At the GGA-PBE level, LuAlO3 [C2/m, No. 12] (under an applied pressure of 4 GPa) shows an a-axis length of 11.23 angstrom, a unit-cell parameter b of 3.109 angstrom, a length of lattice vector c of 6.726 angstrom, a crystallographic density Dx of 7.292 g cm⁻³, a mean nearest-neighbour (NN) spacing of 1.951 angstrom and a shortest O–neighbor distance in the first coordination shell of 1.780 angstrom. Experimentally, LuAlO3 (perovskite, Pnma) at ambient pressure has a density of 8.3 g/cm³ (single crystal, Ce-activated).
According to GGA-PBE, FeCo2NiB2 [Cm, No. 8] has an a-axis length of 7.029 angstrom, a unit-cell parameter b of 4.212 angstrom, a length of lattice vector c of 5.015 angstrom, a crystallographic density Dx of 7.959 g cm⁻³, a mean nearest-neighbour (NN) spacing of 2.119 angstrom and a conventional unit-cell parameter β of 134.4 degrees.
At the GGA-PBEsol level, TaMo5N6 [C2/m] (-2.4% uniaxial strain along [010]) shows an a-axis length of 12.44 angstrom, a unit-cell parameter b of 2.777 angstrom, a length of lattice vector c of 7.561 angstrom, a crystallographic density Dx of 10.49 g cm⁻³, a mean nearest-neighbour (NN) spacing of 2.150 angstrom and a shortest N–neighbor distance in the first coordination shell of 2.139 angstrom.
According to GGA-PBEsol, ThSi [P6_3/mmc, No. 194] (uniaxial strain ε = +1.5% along [0001]) has an a-axis length of 5.017 angstrom, a length of lattice vector c of 6.035 angstrom, a crystallographic density Dx of 6.567 g cm⁻³, a mean nearest-neighbour (NN) spacing of 2.897 angstrom, a shortest Th–neighbor distance in the first coordination shell of 2.897 angstrom and a maximum first-shell Th–neighbour separation r_max of 3.017 angstrom. As measured, unstrained ThSi (orthorhombic, Pnma) has a density of 8.92 g/cm³ (theoretical (X-ray) density).
According to PBE+U, KIn2CrF10 [Pmma, No. 51] has an a-axis length of 7.921 angstrom, a unit-cell parameter b of 7.779 angstrom and a length of lattice vector c of 6.615 angstrom.
At the GGA-PBE level, Ga3Al4PAs6 [Cm, No. 8] (+1% biaxial strain parallel to (100)) shows an a-axis length of 13.31 angstrom, a unit-cell parameter b of 4.076 angstrom, a length of lattice vector c of 12.22 angstrom, a crystallographic density Dx of 4.016 g cm⁻³, a mean nearest-neighbour (NN) spacing of 2.462 angstrom and a shortest As–neighbor distance in the first coordination shell of 2.474 angstrom.
According to r²SCAN, AuSn8Sb [C222, No. 21] (-0.8% biaxial strain parallel to (001)) has an a-axis length of 6.466 angstrom, a unit-cell parameter b of 12.43 angstrom, a length of lattice vector c of 6.816 angstrom, a crystallographic density Dx of 7.689 g cm⁻³, a mean nearest-neighbour (NN) spacing of 2.931 angstrom and a shortest Au–neighbor distance in the first coordination shell of 2.884 angstrom.
According to PBE+D3(BJ), ordered AlTe0.25Se0.5S0.25 [P3m1, No. 156] has an a-axis length of 3.771 angstrom, a length of lattice vector c of 16.28 angstrom, a crystallographic density Dx of 3.523 g cm⁻³, a mean nearest-neighbour (NN) spacing of 2.473 angstrom, a shortest Se–neighbor distance in the first coordination shell of 2.464 angstrom and a maximum first-shell Se–neighbour separation r_max of 2.466 angstrom.
At the PBE+U level, Y3CrO6 [Cmc2_1, No. 36] shows an a-axis length of 8.936 angstrom, a unit-cell parameter b of 10.90 angstrom and a length of lattice vector c of 5.480 angstrom.
At the GGA-PBE level, Nd2VCrO6 [P4/mmm, No. 123] shows an a-axis length of 3.871 angstrom, a length of lattice vector c of 7.691 angstrom, a crystallographic density Dx of 7.024 g cm⁻³ and a mean nearest-neighbour (NN) spacing of 2.081 angstrom.
At the rVV10 level, ordered W0.5Mo0.5S0.5Se1.5 [P3m1, No. 156] shows an a-axis length of 3.324 angstrom, a length of lattice vector c of 12.99 angstrom, a crystallographic density Dx of 7.330 g cm⁻³ and a mean nearest-neighbour (NN) spacing of 2.534 angstrom.
At the GGA-PBE level, Zr4CrGa3 [I4/mcm, No. 140] shows an a-axis length of 10.67 angstrom and a length of lattice vector c of 5.285 angstrom.
According to r²SCAN, ordered CdSe0.25Te0.75 [Cm, No. 8] has an a-axis length of 16.89 angstrom, a unit-cell parameter b of 4.566 angstrom, a length of lattice vector c of 7.888 angstrom, a crystallographic density Dx of 5.626 g cm⁻³, a mean nearest-neighbour (NN) spacing of 2.753 angstrom and a conventional unit-cell parameter β of 117.8 degrees.
At the r2SCAN+rVV10 level, FeI2 [P-3m1, No. 164] shows an a-axis length of 4.001 angstrom, a length of lattice vector c of 6.729 angstrom, a crystallographic density Dx of 5.511 g cm⁻³, a mean nearest-neighbour (NN) spacing of 2.816 angstrom, a shortest I–neighbor distance in the first coordination shell of 2.816 angstrom and a maximum first-shell I–neighbour separation r_max of 2.816 angstrom. Measurements on FeI2 (P-3m1) find a = 4.04, c = 6.74 Å (CdI2 type) and a density of 5.32 g/cm³.
At the GGA-PBEsol level, InTaO2 [R-3m, No. 166] shows an a-axis length of 2.995 angstrom, a length of lattice vector c of 23.34 angstrom, a crystallographic density Dx of 9.006 g cm⁻³, a mean nearest-neighbour (NN) spacing of 2.323 angstrom, a shortest In–neighbor distance in the first coordination shell of 2.995 angstrom and a maximum first-shell In–neighbour separation r_max of 3.207 angstrom.
At the PBE+D3(BJ) level, ordered AlSe0.5S0.5 [P-6m2, No. 187] (+1.6% biaxial strain parallel to (0001)) shows an a-axis length of 3.697 angstrom, a length of lattice vector c of 15.82 angstrom, a crystallographic density Dx of 2.925 g cm⁻³, a mean nearest-neighbour (NN) spacing of 2.400 angstrom, a shortest Al–neighbor distance in the first coordination shell of 2.357 angstrom and a maximum first-shell Al–neighbour separation r_max of 2.567 angstrom.
According to GGA-PBEsol, alpha-LiFeO2-type LiInO2 (+1.2% biaxial strain parallel to (001)) has an a-axis length of 4.391 angstrom, a length of lattice vector c of 9.106 angstrom, a crystallographic density Dx of 5.816 g cm⁻³, a mean nearest-neighbour (NN) spacing of 2.171 angstrom, a shortest O–neighbor distance in the first coordination shell of 2.162 angstrom and a maximum first-shell O–neighbour separation r_max of 2.199 angstrom. Experiment gives unstrained LiInO2 (I41/amd) a = 4.312, c = 9.342 Å (single crystal, diffraction).
According to GGA-PBEsol, Zr3NbO8 [R-3m, No. 166] has an a-axis length of 3.565 angstrom, a length of lattice vector c of 34.86 angstrom, a crystallographic density Dx of 6.423 g cm⁻³ and a mean nearest-neighbour (NN) spacing of 2.167 angstrom.
At the GGA-PBE level, ZrWO2 [P-6] (at 8 GPa) shows an a-axis length of 4.888 angstrom, a length of lattice vector c of 6.779 angstrom, a crystallographic density Dx of 10.90 g cm⁻³, a mean nearest-neighbour (NN) spacing of 2.150 angstrom, a shortest W–neighbor distance in the first coordination shell of 2.206 angstrom and a maximum first-shell W–neighbour separation r_max of 2.251 angstrom.
According to r²SCAN, CuPt-ordered Ga0.5Al0.5As [R3m, No. 160] has an a-axis length of 4.012 angstrom, a length of lattice vector c of 19.65 angstrom, a crystallographic density Dx of 4.485 g cm⁻³ and a mean nearest-neighbour (NN) spacing of 2.455 angstrom.
According to PBE+U, EuRhP [P213] has an a-axis length of 6.320 angstrom.
At the GGA-PBEsol level, MgFeO3 [R-3, No. 148] shows an a-axis length of 4.900 angstrom, a length of lattice vector c of 13.57 angstrom, a crystallographic density Dx of 4.525 g cm⁻³, a mean nearest-neighbour (NN) spacing of 1.896 angstrom, a shortest Fe–neighbor distance in the first coordination shell of 1.868 angstrom and a maximum first-shell Fe–neighbour separation r_max of 1.877 angstrom.
According to GGA-PBEsol, ScBi2FeO6 [R3, No. 146] (+0.5% biaxial strain parallel to (0001)) has an a-axis length of 5.672 angstrom, a length of lattice vector c of 14.01 angstrom, a crystallographic density Dx of 7.847 g cm⁻³, a mean nearest-neighbour (NN) spacing of 2.062 angstrom, a shortest O–neighbor distance in the first coordination shell of 1.958 angstrom and a maximum first-shell O–neighbour separation r_max of 2.498 angstrom.
At the GGA-PBEsol level, RbPb2I5 [I4/mcm, No. 140] (under an applied pressure of 4 GPa) shows an a-axis length of 8.530 angstrom, a length of lattice vector c of 14.30 angstrom, a crystallographic density Dx of 7.242 g cm⁻³, a mean nearest-neighbour (NN) spacing of 3.193 angstrom, a shortest I–neighbor distance in the first coordination shell of 3.126 angstrom and a maximum first-shell I–neighbour separation r_max of 3.231 angstrom.